At the r²SCAN+U level, NiSi2O5 (Pbcm) shows a volume of 11.8 A^3/atom. According to DFT (r2SCAN), Co3RhBi4 (P-3m1) has a formation energy per atom of 0.15 eV/atom. According to hybrid DFT (HSE06), Fe2CuTlSe2S2 (#3) has a calculated minimum direct band gap of 1.89 eV and a calculated E$_{g}$^SOC of 1.61 eV. At the DFT (r2SCAN) level, NaTiSi$_{2}$O$_{6}$ pyroxene (C2/c, monoclinic) shows a volume of 11.0 A^3/atom. In experiments on it, the volume is 10.93 Å³/atom (200 K, diffraction). At the AFQMC on cohesion (against r²SCAN) level, BaMgSbBr (P4/nmm) shows an AFQMC correction to the cohesive energy of -0.01 eV/atom. According to DFT (r2SCAN), the Ti-W-Sn compound TiWSn$_{2}$ (P$\bar{3}$m1, trigonal) has a formation energy per atom of -0.08 eV/atom. According to DFT (r2SCAN), Mg$_{3}$SnP$_{2}$Se$_{2}$ (Pmc2$_{1}$, orthorhombic) has a volume of 25.6 A^3/atom. According to r²SCAN+rVV10, Au$_{2}$WSiTe$_{5}$ (P$\bar{1}$, triclinic) has a theoretical density of 7.97 g/cm^3, a signed distance to the hull of all other phases (positive above) of 113 meV atom⁻¹, an energy of cohesion of 3.72 eV/atom and a DOS at E$_{F}$ of 0.04 per eV per atom. At the r²SCAN+rVV10 level, Fe$_{3}$VS$_{4}$ (iron vanadium sulfide) (P6$_{3}$mc, hexagonal) shows a largest atomic magnetic moment of 3.20 μ_B, a J$_{s}$ of 0.00 T and a FM stabilisation energy against the most favourable competing order of -226 meV per magnetic atom. According to DFT (r2SCAN), Ca3Ru (R-3c) has a formation energy per atom of 0.21 eV/atom. At the DFT (r2SCAN) level, Mg$_{2}$TiO$_{4}$ (dimagnesium titanate) (Cm, monoclinic) shows a formation energy per atom of -3.04 eV/atom. Experiment gives Mg2TiO4 (Fd-3m) a formation enthalpy of -2163.3 kJ/mol (298 K). At the r²SCAN+U level, Cu$_{2}$VO$_{3}$ (copper vanadium oxide) (P$\bar{6}$2c, hexagonal) shows a total magnetic moment per atom of 0.00 Bohr magnetons per atom. According to DFT (r2SCAN), Au2RuMoO6 (Pm, No. 6) has a formation energy per atom of -1.08 eV/atom. According to r²SCAN+rVV10, Ge$_{2}$SiP$_{4}$ (Pnma, orthorhombic) has a formation energy per atom of -0.03 eV/atom. According to DFT (r2SCAN), Gd$_{4}$O$_{5}$ (gadolinium oxide) (C2, monoclinic) has a formation energy per atom of -3.31 eV/atom. According to DFT (r2SCAN), YNbF$_{6}$ (yttrium niobium fluoride) (Fm$\bar{3}$m, cubic) has a total magnetic moment per atom of 0.00 Bohr magnetons per atom. According to DFT (r2SCAN), the (021) surface plane of Ba-Mg-In compound Ba$_{3}$Mg$_{2}$In$_{3}$ (Cmcm, orthorhombic) has a surface formation energy of 0.54 J m-2. At the DFT (r2SCAN) level, Sc$_{6}$Si (scandium silicide) (P$\bar{1}$, triclinic) (remark: the magnetic order is undecided) shows a largest atomic magnetic moment of 0.45 μ_B, a J$_{s}$ of 0.07 T, a Fermi-level spin polarization magnitude of 2 % and a FM stabilisation energy against the most favourable competing order of 0.0 meV per magnetic atom. According to DFT (r2SCAN), the Ba-Zn compound BaZn$_{4}$ (I4/mmm, tetragonal) (non-spin-polarized) has a formation energy per atom of -0.19 eV/atom. According to hybrid DFT (HSE06), Mg$_{4}$BeSi$_{5}$F$_{30}$ (P1, triclinic) has a calculated minimum direct band gap of 10.02 eV. According to the Hubbard-I limit (on PBEsol, with multiplets scaled to measurement), CsEuMgF6 (Imma) has a CT energy (filled bands → 4f) of 4.53 eV and a Hubbard-I lanthanide valency of 3. At the r²SCAN+U level, Ca$_{2}$VO$_{4}$ (calcium vanadium oxide) (Cmce, orthorhombic) shows a volume of 11.9 A^3/atom. At the the RPA on the bulk modulus (on r²SCAN's orbitals) level, Ag2SnTe3 (Immm) shows a bulk modulus in the random-phase approximation of 62 GPa. At the DFT (r2SCAN) level, the K-Ti-Cd compound KTiCd$_{5}$ (Pmma, orthorhombic) (non-spin-polarized) shows a volume of 26.1 A^3/atom. At the r²SCAN+rVV10 level, Y$_{2}$Zn$_{2}$Se$_{5}$ (yttrium zinc selenide) (P$\bar{4}$m2, tetragonal) shows a total magnetic moment per atom of 0.00 Bohr magnetons per atom. At the r²SCAN+rVV10 level, Ti2WO7 (P-1) (no spin) shows a theoretical density of 6.00 g/cm^3 and an energy of cohesion of 6.76 eV/atom. According to DFT (r2SCAN), SrFe$_{6}$Sb (strontium iron antimonide) (P$\bar{6}$m2, hexagonal) has a largest atomic magnetic moment of 2.99 μ_B, a J$_{s}$ of 1.50 T, a Fermi-level spin polarization magnitude of 67 % and a FM stabilisation energy against the most favourable competing order of 21 meV per magnetic atom. At the DFT (r2SCAN) level, Sr$_{4}$BiO$_{7}$ (strontium bismuth oxide) (P2$_{1}$, monoclinic) shows a bulk elastic modulus of 87 GPa. At the DFT (r2SCAN) level, the (100) surface of GaVO4 (I-4) shows a surface formation energy of 0.66 J m-2. According to DFT (r2SCAN), the (031) surface plane of Fe-Ni compound FeNi$_{2}$ (Immm, orthorhombic) has a surface formation energy of 2.21 J m-2. At the r²SCAN+U+rVV10 level, CuFe(CO$_{3}$)$_{2}$ (C2/m, monoclinic) shows a formation energy per atom of -1.30 eV/atom. At the r²SCAN+rVV10 level, Ge5C2F2 (P-1) shows a formation energy per atom of -0.67 eV/atom.